| compound | space group | case | measured | theory | remark | result |
|---|---|---|---|---|---|---|
| LaNi2N4 | #88 | - | - | HSE | - | V/N 12 Å^3/atom |
| Al5Zn | #51 | - | - | r²SCAN | - | average DOS within approximately ±0.4 eV of the Fermi level 0.352 states/eV per atom |
| ZnNi5 | #189 | - | - | GGA-PBEsol | - | total magnetic moment per atom 0.3 μB/atom |
| Cu7Ni | #225 | - | - | r²SCAN | doubtful: it includes the strain energy of another functional's geometry | heat of formation 0.0 eV/atom |
| Ir2Rh3Ag | #156 | uniaxial [0001] strain of -0.75% | - | GGA-PBEsol | - | average DOS within approximately ±0.2 eV of the Fermi level 1.217 states/eV per atom; E(ε) − E(0) 0.812 meV per atom; uniaxial stress (tension positive) -2.478 GPa |
| PdGe2 | #64 | - | - | GGA-PBEsol | - | V/N 17 Å^3/atom |
| V2Ir3Cd | #123 | - | - | PET-OMAD-S (machine-learned potential) | - | heat of formation -0.3 eV/atom |
| SnTiSe4 | #112 | - | - | HSE | doubtful | calculated band gap E_g 0.4 eV |
| Cs2K2CdAsP | #166 | ordering with R-3m symmetry, 100% of pairs unlike | - | GGA-PBEsol | - | conduction-band effective mass 0.28 mₑ |
| Cs2Na2HfS4 | #21 | - | - | GGA-PBEsol | - | V/N 33 Å^3/atom |
| V7Ge | #200 | - | - | GGA-PBEsol | - | calculated band gap E_g 0.0 eV |
| Mo2ZrS4Te2 | P-3m1 | - | - | MACE-MPA-0 (machine-learned potential) | doubtful: it includes the strain energy of another functional's geometry | heat of formation -0.7 eV/atom |
| SrLu2HfO6 | #148 | (0001)-plane biaxial strain: +2% | - | PET-OMat-S (machine-learned potential) | - | E(ε) − E(0) 11.16 meV per atom; ⟨σ_∥⟩ (tension positive) 5.671 GPa |
| CrMnPt6 | #123 | - | - | GGA-PBEsol | - | average DOS within approximately ±0.2 eV of the Fermi level 1.132 states/eV per atom; spin polarization near the Fermi level 50.41 %; largest on-site spin moment 3.714 Bohr magnetons |
| Na4CuI5 | R-3m | - | - | r²SCAN | - | heat of formation -1.3 eV/atom |
| alpha-NbO2 | - | applied [001]–[110] shear of +3.6% | - | HSE | - | lowest zone-centre optic mode frequency (negative when imaginary) 75.74 cm-1 |
| Ni5S | #12 | - | - | GGA-PBEsol | - | V/N 11 Å^3/atom |
| rorisite (CaFCl) | - | (001)-plane biaxial strain: -1.2% | - | PET-OMAD-S (machine-learned potential) | - | E(ε) − E(0) 1.220 meV per atom; ⟨σ_∥⟩ (tension positive) -0.995 GPa |
| Zn2SnPbAs2Sb2 | #1 | - | - | PET-OMAD-S (machine-learned potential) | - | incompressibility 48 GPa |
| In4P2BiSb | #25 | - | - | r²SCAN | - | V/N 31 Å^3/atom |
| Li2Ba2SbBi | #187 | applied [0001]–[11-20] shear of +1.5% | - | GGA-PBEsol | - | hole eff. mass (directional harmonic avg.) 0.149 mₑ; E(ε) − E(0) 0.596 meV per atom; shear stress component 0.403 GPa |
| In2GaSe2S | #156 | at 0.5 GPa | - | r²SCAN+D3(BJ) | - | V/N 26 Å^3/atom |
| C23H11F5O2S2 | #2 | at 2 GPa | - | PET-OMat-S+D3(BJ) (machine-learned potential) | - | lowest zone-centre optic mode frequency (negative when imaginary) 32.12 cm-1 |
| Ca2PtPdPb4 | #38 | - | - | GGA-PBEsol | - | V/N 25 Å^3/atom |
| α-Ga2O3 | #167 | applied [11-20]–[1-100] shear of +6.75% | Ga2O3 (R-3c): refractive index = 2.01 (film, 269 nm, at 633 nm, spectroscopic ellipsometry) | r²SCAN | - | strong-absorption onset (α = 10 μm⁻¹) 4.808 eV; spectral reflectance at 589 nm 11.06 %; refractive index at a wavelength of 589 nm 1.997; extinction coefficient k at 589 nm 0.000; refractive index at a wavelength of 193 nm 2.261; extinction coefficient k at 193 nm 0.304 |
| Ag2GeSiTe4 | #42 | uniaxial [001] strain of +2% | - | HSE | - | V/N 31 Å^3/atom |
| C14H24Si2 | C2/m | at 2 GPa | - | r²SCAN+D3(BJ) | doubtful | hole eff. mass (directional harmonic avg.) 2.147 mₑ |
| VNiSi | Pnma | - | - | r²SCAN | - | average DOS within approximately ±0.4 eV of the Fermi level 0.723 states/eV per atom; isotropic shear modulus μ (Hill approximation) 100.3 GPa; E_Hill 260.2 GPa; Poisson's ratio (Voigt–Reuss–Hill average) 0.297; longitudinal wave velocity of the polycrystalline aggregate 7.383 km s⁻¹; isotropic aggregate V_S 3.966 km s⁻¹ |
| GeTa2Se4 | C2/m | - | - | BLYP | - | calculated band gap E_g 0.0 eV |
| AlGa | R-3m | - | - | MACE-MPA-0 (machine-learned potential) | - | V/N 17 Å^3/atom |
| NiTi | #157 | at 4 GPa | - | r²SCAN | - | average DOS within approximately ±0.4 eV of the Fermi level 0.904 states/eV per atom; spin polarization near the Fermi level 21.57 %; largest on-site spin moment 0.370 Bohr magnetons |
| B3Al3As2Sb4 | #156 | - | - | PET-OMAD-S (machine-learned potential) | - | isotropic shear modulus μ (Hill approximation) 26.87 GPa; E_Hill 71.05 GPa; C11 86.36 GPa; C12 43.87 GPa; C13 48.68 GPa; C33 174.1 GPa |